Simulation summary

When PtCu6 (space group I4/mmm) is calculated with DFT (r2SCAN), the density of states within about 0.4 eV of the Fermi level is 0.352 states/eV per atom. When intermetallic SrPt2CuGa (space group I-4m2) is calculated with hybrid DFT (HSE06), the density of states within about 0.2 eV of the Fermi level is 0.325 states/eV per atom. When intermetallic Mg4La2PdPt (space group Amm2) is calculated with LAK (remark: doubtful: it includes the strain energy of another functional's geometry), the energy of formation is -0.65 eV/atom. When a (11-20)-oriented surface of intermetallic RuCo2Ni (space group R3m) (thickness t = 3.8 Å) is calculated with DFT (r2SCAN), the density of states within about 0.2 eV of the Fermi level is 1.010 states/eV per atom, the spin polarisation near the Fermi level is -41.92 % and the largest spin moment on one atom is 2.156 μB. We ran TM on a (10-10)-oriented surface of intermetallic WRu5 (space group P-62m) (thickness t = 16.3 Å) and found that its density of states within about 0.2 eV of the Fermi level is 1.048 states/eV per atom. We ran DFT (PBEsol) on Sb substituting for Cu in CuBC4N4 (space group P-43m) (1 in 4) (remark: doubtful: the cell isn't fully relaxed) and found that its computed widest gap near the Fermi level is 1.443 eV and its computed gap between filled and empty levels is 1.443 eV. When the indium telluride In2Te3 (space group R-3c) is calculated with PET-OMAD-S (machine-learned potential), the volume is 32.0 Å³/atom. Measurements on In2Te3 (F-43m) find a volume of 35.18 Å³/atom (diffraction). We ran DFT (r2SCAN) on Hg substituting for Al in CrAlF6 (space group P-31c) (1 in 6) and found that its lattice constant a is 4.783 Å, its lattice constant c is 8.867 Å, its mean distance from the doped site to its 6 nearest neighbours is 2.188 Å and its change in volume per atom is 4.096 %. When a substitutional Mg impurity at the Ag site (MgAg) in Ag2SnSSe2 (space group Cm) (site fraction 1/12) is calculated with DFT (PBEsol) (remark: doubtful), the substitution energy is -1.82 eV. When a (10-10)-oriented surface of nickel zinc germanide Ni6Zn2Ge (space group P-62m) (thickness t = 17.6 Å) is calculated with DFT (r2SCAN), the work function is 4.82 eV. When a substitutional Sc impurity at the Ca site (ScCa) (site 1 of 2) in calcium manganese nitride Ca3MnN4 (space group Pmn21) (site fraction 1/12) is calculated with PET-OMat-S (machine-learned potential), the substitution energy is -1.25 eV. When the neutral N interstitial (N_i) in intermetallic Co2NiCuAl4 (space group Amm2) (32-atom supercell) is calculated with DFT (r2SCAN), the largest shift of a host atom is 0.472 Å.